Computed values

Hf3SiC in Cmcm, (001) in-plane biaxial strain of -2.4% / DFT-r2SCAN / volume: 15.8 Å³ per atom
Ni7Ca3SiGe in R-3m, R-3m-type order, 100% pairs of dissimilar atoms / PET-OMat-S (machine-learned potential) / volume: 15.1 Å³ per atom
Na2TeF6 in P-31c / PET-MAD-S 1.6+D3(BJ) (machine-learned potential) / volume: 14.6 Å³ per atom
rutile GeO2 / DFT-PBEsol / volume: 9.4 Å³ per atom; vs experiment: volume = 9.26 Å³/atom (diffraction)
RuNiF6 in R-3 / DFT-PBEsol / volume: 12.0 Å³ per atom
C17H22B10 in P-1 / optPBE-vdW / volume: 9.3 Å³ per atom; vs experiment: volume = 9.63 Å³/atom (293 K, diffraction)
In2Au5Cu in Pmm2, (010) in-plane biaxial strain of +2% / DFT-PBEsol / volume: 17.4 Å³ per atom
AgGdOSe in P4/nmm / DFT-r2SCAN / volume: 18.6 Å³ per atom